DFT results

CdHg2S2Se (space group Cmc21), at 4.5 GPa by HSE06 → a 12.44 angstrom, lattice parameter b 7.181 angstrom, c lattice constant 6.784 angstrom, density ρ 7.200 g/cm³, mean distance to the closest neighbouring atom 2.517 angstrom, shortest Se nearest-neighbour distance 2.600 angstrom
Mo2TiSiC4 (space group P3m1) by OFR2 → volume per atom 12.2 Å^3/atom
ordered WGe0.75Si1.25 (space group Cm) by r2SCAN → density of states N(E) averaged over approximately EF ± 0.4 eV 0.132 states/eV per atom
scandium indium aluminum nitride ScInAl2N4 (space group P3m1), -3% uniaxial strain parallel to [0001] by PBEsol → lowest zone-center optical phonon frequency (negative if imaginary) 87.77 cm⁻¹, mean clamped-ion dielectric constant 5.905, directionally averaged long-wavelength refractive index 2.430
TaFeSb (space group P63mc) by r2SCAN → ΔHf 0.09 eV per atom
Hf2W intermetallic (space group C2/m) by rMS-RPBEl → density of states N(E) averaged over approximately EF ± 0.2 eV 0.893 states/eV per atom
CaNSbSr2 (space group Imma) by BLYP+D3 → ΔHf -1.36 eV per atom
X2 phase yttrium orthosilicate, +1% biaxial strain parallel to (010) by CAM-B3LYP → calculated band gap Eg 9.62 eV [lab value: unstrained Y2SiO5 (C2/c): optical gap = 6.69 eV (8 K)]